{"formula": "rutile ZnF₂", "case": "at 3 gigapascals", "xc": "DFT-LDA", "volume [Å³ per atom]": 10.9, "experiment": "ZnF2 (P42/mnm) at ambient pressure: volume = 11.56 Å³/atom (293 K, diffraction)"}
{"formula": "3C-SiC", "sg": "F-43m", "case": "(110) biaxial strain, ε = +1%", "xc": "GW (G0W0@PBEsol)", "theoretical smallest direct gap [eV]": 5.451, "experiment": "unstrained SiC (cubic, F-43m): smallest direct gap = 6.0 eV (300 K)"}